Computed values

B₃N₂P (100) (I4̄m2), 6.9 Å thick | HISS | calculated band-gap energy 1.4 eV
ordered BeSn₀.₅Si₀.₅Sb₂ (I4̄) | PBEsol0 | calculated band-gap energy 1.1 eV
LaYAu4 (P4/mmm), (101) surface, 10.4 Å film | r2SCAN | calculated band-gap energy 0.0 eV
Ti2NbSb (P4/mmm), (110) surface, 12.2 Å film | PBEsol | calculated band-gap energy 0.0 eV
Pb₃S₂Se (100) (P2₁/m), 14.6 Å thick | WC | calculated band-gap energy 0.7 eV
BaRhB (barium rhodium boride) (P4/nmm), (100) surface plane, 9.7 Å thick | r2SCAN | calculated band-gap energy 0.0 eV
ordered Hf₀.₅Ti₀.₅VO₄ (100) (Cmmm), 9.7 Å thick | HSE06 (remark: doubtful) | calculated band-gap energy 1.7 eV
ordered GeS₀.₅Se₀.₅ (Pmc2₁), two-dimensional structure, layer count 2 | rev-vdW-DF2 | calculated band-gap energy 1.1 eV [measured: bulk GeS0.5Se0.5 (alloy, Pnma): band gap 1.28 eV (optical absorption)]
Hg₃SeTe₂ (Cm) | r2SCAN | calculated band-gap energy 0.0 eV
In₂MnZr₂Se₆ (indium manganese zirconium selenide) (C2/m) | r2SCAN | calculated band-gap energy 0.2 eV
VIr₈Ni₂ intermetallic (C2/m) | HSE06 | calculated band-gap energy 0.0 eV
KBiSe₂ (potassium bismuth selenide) (R3m), (112̄0) surface plane, 4.2 Å thick | HSE06 | calculated band-gap energy 2.9 eV [measured: bulk KBiSe2 (R-3m): band gap 1.09 eV (powder, diffuse reflectance)]
Cs₃F₂Cl (101̄0) (P3̄m1), 3.8 Å thick | PBEsol | calculated band-gap energy 4.0 eV
ordered BiSbS₁.₅Te₁.₅ (P2/m), two-dimensional structure, layer count 3 | HSE06+D3 | calculated band-gap energy 0.5 eV
Sc₃HfN₄ (scandium hafnium nitride) (Cmmm) | HSE06 | calculated band-gap energy 0.0 eV
Ti2In (P63/mmc), (11-20) surface, 7.0 Å film | r2SCAN | calculated band-gap energy 0.0 eV